Rb2Li2CaZnSe4 (C222) (+2.25% shear strain between [010] and [001]) was studied in DFT (r2SCAN), where its ε<sub>s</sub> equals 10.0.
Within DFT (LDA), HfCo<sub>2</sub>Al (I4/mmm) is found to have a calculated energy band gap of 0.00 eV.
Rb<sub>3</sub>ClI<sub>2</sub> (P-3m1) was studied in AM05, where its formation energy from the elements equals -1.66 eV atom⁻¹.
K<sub>3</sub>Ag<sub>3</sub>Sb<sub>2</sub> (R-3m) was studied in DFT (PBEsol), where its calculated energy band gap equals 1.09 eV.
Within hybrid DFT (HSE06), ScTaO<sub>4</sub> (Cmc2<sub>1</sub>) is found to have a V/N of 12.7 Å³/atom.
Cu3InSb2 (I4/mmm) was studied in PET-OMat-S (machine-learned potential), where its V/N equals 20.1 Å³/atom.
Within SevenNet-0 (machine-learned potential), CaLu<sub>2</sub>AlO (P4/mmm) is found to have a modulus of rigidity (Hill average) of 42.85 GPa, a Hill-averaged Young's modulus of 110.4 GPa, a single-crystal elastic constant C11 of 158.5 GPa, a single-crystal elastic constant C12 of 80.99 GPa, a single-crystal elastic constant C13 of 41.87 GPa and a single-crystal elastic constant C33 of 142.1 GPa.
Sc2O2IBr (C2/m) was studied in rVV10 (remark: doubtful), where its hole conductivity effective mass (directional harmonic mean) equals 0.815 m0.
Li<sub>2</sub>Ca<sub>2</sub>PAs (P-6m2) was studied in CAM-B3LYP, where its calculated energy band gap equals 4.50 eV.
Mn<sub>2</sub>GaGe (Fm-3m) was studied in DFT (r2SCAN), where its V/N equals 14.7 Å³/atom.
Within EV93, Ge4SSeTe2 (R3m) is found to have a m<sub>e</sub>* of 0.23 m0.
Within hybrid DFT (HSE06), beta-LiAl (Fd-3m) (+1.5% equibiaxial strain in (110)) (remark: doubtful: the k-mesh, or the interpolation on it, may be too coarse) is found to have a DOS near E<sub>F</sub> (about ±0.2 eV) of 0.127 states/eV per atom.
Within DFT (PBEsol), TaTe<sub>4</sub> (P4/mcc) (applied [110]–[001] shear of +1.12%) is found to have a ΔE vs. the undeformed cell of 0.098 meV atom⁻¹ and a tangential stress of 0.109 GPa.
Within DFT (r2SCAN), TiVRhGa (F-43m) is found to have a net magnetic moment μ of 0.75 μB per atom.
Ga5PAs4 (R3m) was studied in PET-OMAD-S+D3(BJ) (machine-learned potential), where its compression modulus equals 73 GPa.
La<sub>3</sub>Y<sub>3</sub>Bi<sub>3</sub>TeSe<sub>2</sub> (Cm) was studied in DFT (r2SCAN), where its formation energy from the elements equals -1.59 eV atom⁻¹.
Within LAK, BaAuCuGe<sub>2</sub> (I-4m2) is found to have a formation energy from the elements of -0.36 eV atom⁻¹.
Within hybrid DFT (HSE06), PtIr<sub>2</sub>Si<sub>4</sub> (R-3m) (pressure: 3 GPa) is found to have a calculated energy band gap of 0.00 eV.
Within DFT (PBEsol), SrZrAs<sub>2</sub>O<sub>8</sub> (C2/m) is found to have a modulus of rigidity (Hill average) of 34.16 GPa, a Hill-averaged Young's modulus of 84.26 GPa, a ν<sub>H</sub> of 0.233, a polycrystalline P-wave velocity of 4.823 km/s and a speed of sound (shear waves, polycrystal) of 2.844 km/s.
Within DFT (LDA), Ca3In2Al (P4/mmm) is found to have a DOS near E<sub>F</sub> (about ±0.2 eV) of 0.504 states/eV per atom.
Sr<sub>2</sub>Ru<sub>4</sub>Si<sub>2</sub>AsP (Amm2) (uniaxial [010] strain of -2%) was studied in DFT (r2SCAN), where its wavenumber of the lowest-lying optical phonon at the Brillouin zone centre (negative if imaginary) equals 113.9 cm-1.
9R-ZnS (R3m) was studied in AM05, where its V/N equals 19.4 Å³/atom. When ZnS (10-layer polytype, P63mc) is measured, the volume is 19.76 Å³/atom (diffraction).
Mg<sub>4</sub>Rh<sub>3</sub>Ni (R-3m) was studied in DFT (PBEsol), where its single-crystal elastic constant C33 equals 231.4 GPa, its single-crystal elastic constant C44 equals 52.05 GPa, its ν<sub>H</sub> equals 0.286, its polycrystalline P-wave velocity equals 5.471 km/s, its speed of sound (shear waves, polycrystal) equals 2.996 km/s and its Debye temperature Θ<sub>D</sub> from the average sound velocity equals 408.9 K.
InSnCu<sub>4</sub> (F-43m) was studied in HISS, where its calculated energy band gap equals 0.00 eV.
Within hybrid DFT (HSE06), TaIrCoAl (R3m) (-3% biaxial strain in (110), no Poisson relaxation) is found to have a largest atomic spin magnetic moment of 1.759 μB.
Within r2SCAN-L, CaCdSi (Cmcm) is found to have a DOS near E<sub>F</sub> (about ±0.4 eV) of 0.173 states/eV per atom.
InTaO<sub>4</sub> (Cmmm) was studied in DFT (LDA), where its formation energy from the elements equals -2.68 eV atom⁻¹.
VWRhNi (Pmmm) was studied in HSE12, where its compression modulus equals 284 GPa.
Mg<sub>6</sub>GeO<sub>8</sub> (Fm-3m) was studied in TASK (remark: doubtful), where its hole conductivity effective mass (directional harmonic mean) equals 1.407 m0.
Within PET-MAD-S 1.6 (machine-learned potential), VAl (R-3m) is found to have an energy difference ΔE with respect to the Cmmm phase of 145.7 meV atom⁻¹.
Ni4Al3Ge (Im-3m) was studied in r2SCAN+rVV10, where its formation energy from the elements equals -0.53 eV atom⁻¹.
Within DFT (r2SCAN), BaScGeF (P4/nmm) (+1% equibiaxial strain in (110)) (remark: doubtful) is found to have a mean clamped-ion dielectric constant of 7.975 and a n<sub>∞</sub> (orientational average) of 2.824.